{"compound": "cubic HfO2", "space_group": "Fm-3m", "system": "at 6 GPa", "method": "MACE-MPA-0+D3(BJ) (machine-learned potential)", "volume [Å³/atom]": 10.5, "measured": "HfO2 (Fm-3m) at ambient pressure: volume = 11.15 Å³/atom (diffraction)"}
{"compound": "PdNi3Si4", "space_group": "Pm, No. 6", "method": "DFT (PBEsol)", "volume [Å³/atom]": 12.5}
{"compound": "Y2HfTiO7", "space_group": "Cm, No. 8", "system": "pressure: 2.5 GPa", "method": "DFT (PBE)", "volume [Å³/atom]": 12.7}
{"compound": "MgZnO2", "space_group": "R3m", "system": "-0.8% biaxial strain in the (0001) plane", "method": "DFT (PBEsol)", "volume [Å³/atom]": 11.7}
{"compound": "germanium", "method": "PET-MAD-S 1.6 (machine-learned potential)", "volume [Å³/atom]": 23.0, "measured": "volume = 22.63 Å³/atom (diffraction)"}
{"compound": "SnC3O8", "space_group": "C2/m, No. 12", "method": "DFT (PBE)", "volume [Å³/atom]": 11.4}
{"compound": "In2CTe", "space_group": "R3m, No. 160", "system": "(0001) in-plane biaxial strain of -1%", "method": "PET-MAD-S 1.6 (machine-learned potential)", "volume [Å³/atom]": 24.4}
{"compound": "sodium lanthanum sulfide", "space_group": "I4_1/amd, No. 141", "method": "PBE+D3", "volume [Å³/atom]": 25.3}
{"compound": "YTiO3", "space_group": "Pm-3m", "method": "DFT (r2SCAN)", "volume [Å³/atom]": 11.5, "measured": "YTiO3 (Pnma): volume = 11.55 Å³/atom (293 K, diffraction)"}
{"compound": "GeHf3O8", "space_group": "C2, No. 5", "method": "SevenNet-0 (machine-learned potential)", "volume [Å³/atom]": 27.9}
{"compound": "CrNbS4", "space_group": "Cmmm", "system": "spins alternating (010) planes", "method": "DFT (PBEsol)", "volume [Å³/atom]": 18.3}
{"compound": "HgZnTe2", "space_group": "R-3m", "method": "DFT (PBEsol)", "volume [Å³/atom]": 24.9}
{"compound": "GeSi15", "space_group": "Amm2, No. 38", "system": "(010) in-plane biaxial strain of +1%", "method": "Tersoff (force field)", "volume [Å³/atom]": 20.5}
{"compound": "cesium sodium indium chloride", "space_group": "Fm-3m, No. 225", "system": "(001) in-plane biaxial strain of +0.8%", "method": "DFT (PBEsol)", "volume [Å³/atom]": 29.2}
{"compound": "Ca2SrP2O8", "space_group": "R-3m, No. 166", "system": "+3.6% uniaxial deformation along [0001]", "method": "r2SCAN+rVV10", "volume [Å³/atom]": 11.9}
{"compound": "Mn3Pt5SnSb", "space_group": "R-3m", "method": "DFT (PBE)", "volume [Å³/atom]": 16.7}